Calculated properties

PBEsol gives cristobalite-type boron arsenate (I-4, no. 82) (under biaxial strain of +0.75% in the (110) plane) an average volume per atom of 11.7 Å^3/atom. In experiments on unstrained BAsO4 (I-4), the volume is 11.26 Å³/atom (diffraction).
optB86b-vdW predicts that TiSiC$_2$ (P3m1, no. 156) has an average volume per atom of 11.7 Å^3/atom.